DFT results

trigonal Ti6O [#162] by r²SCAN => volume per atom 15.2 Å3/atom [experiment: volume 15.43 Å³/atom (diffraction)]
tetragonal Ir2InB2 [#139] by r²SCAN => compression modulus 198 GPa
cubic Zr3WN6 [#206], (110) slab by r²SCAN => surface energy σ 1.46 J/m²
BiCu3S4 [Pmn21], (010) surface by r²SCAN => surface energy σ 0.29 J/m²
L10 CuAu, (100) slab by r²SCAN => surface energy σ 1.29 J/m²
MnIr2Ga4 [R-3m] by r²SCAN (remark: the magnetic order is undecided) => largest atom-resolved magnetic moment 3.64 μB, saturation magnetisation μ_0M_s 0.38 T, Fermi-level spin polarization magnitude 28 %, lowest energy among non-FM spin configurations, referenced to FM 6 meV per magnetic atom
orthorhombic Cd2SnO4 [#55] by HSE => calculated Eg (direct) 2.09 eV
hexagonal Cu6ZnSi [#187] by r²SCAN => formation energy -0.07 eV per atom
trigonal Tm2Rh3In [#164] by r²SCAN => formation energy -0.93 eV per atom
tetragonal AgAlTe2 [#122] by r²SCAN => shear modulus 17 GPa, E 47 GPa
monoclinic RhPt5 [#12], spin polarisation off by r²SCAN => volumetric mass density 19.85 g/cm³, cohesion energy 5.65 eV per atom, total density of states (TDOS) at EF 2.009 per eV per atom
orthorhombic Nd11Cu4In9 [#65], (010) slab by r²SCAN => vacuum work function 3.95 eV
orthorhombic GaAsO4 [#20] by r²SCAN => compression modulus 19 GPa
CuBeGaSe3 [Cc] by r2SCAN+rVV10 => magnetic moment per atom 0.00 μ_B/atom
tetragonal K2MgGeSe4 [#121] by r2SCAN+rVV10 => volumetric mass density 3.86 g/cm³, energy relative to the most stable decomposition products -16 meV/atom, cohesion energy 3.46 eV per atom
rhombohedral ordered HgTe0.8Se0.2 [#160] by HSE06+D3 => calculated energy band gap 0.00 eV
monoclinic Al2TeS2 [#9], (110) slab by r²SCAN (remark: may be polar) => surface energy σ 0.31 J/m²
SrMg2N2 [P-3m1], (10-11) surface by r²SCAN => surface energy σ 0.84 J/m²
monoclinic Ca4N2BrF [#6] by r²SCAN => shear modulus 30 GPa, E 71 GPa
Cu4SnS4 [Pnma], (110) surface by r²SCAN => surface energy σ 0.31 J/m²
orthorhombic ScFe4Si2 [#58] by r²SCAN => shear modulus 81 GPa, E 204 GPa
triclinic Li7Nb12O24 [#2] by PBEsol+DMFT at 600 K, paramagnetic => DMFT quasiparticle mass enhancement m*/mb 1.15, DMFT electronic specific heat coefficient per formula unit 38.7 mJ/(mol K²), equal-time local moment from DMFT 1.52 μB, long-time local moment from DMFT 0.16 μB, charge gap of the paramagnetic DMFT solution 0.0 eV
tetragonal RuNbO4 [#109] by r²SCAN => volume per atom 11.2 Å3/atom
cubic Ba2FeUO6 [#225] by HSE => calculated energy band gap 2.80 eV
Fe3Ir8 [C2/m], (113) surface by r2SCAN+rVV10 => vacuum work function 5.32 eV
rhombohedral LiAsO3 [#161] by HSE => calculated energy band gap 3.39 eV
Na2ZnGeO4 [Pc] by GLLB-SC => calculated difference between the direct and fundamental band gaps (GLLB-SC) 0.06 eV
tetragonal Hg3BeTe4 [#121] by r2SCAN+rVV10 => volumetric mass density 7.50 g/cm³, energy relative to the most stable decomposition products 14 meV/atom, cohesion energy 2.24 eV per atom
orthorhombic KNa2BO3 [#59] by r²SCAN => volume per atom 13.2 Å3/atom [experiment: volume 13.45 Å³/atom (diffraction)]
orthorhombic Mo2NiB2 [#71] by r²SCAN => calculated energy band gap 0.00 eV [experiment: band gap 0 eV (metallic, no gap)]
Rb3Ga2As2 [Immm] by r²SCAN => volume per atom 32.4 Å3/atom
NiAs-type TiAs [P63/mmc], (10-11) surface by r2SCAN+rVV10 => surface energy σ 1.75 J/m²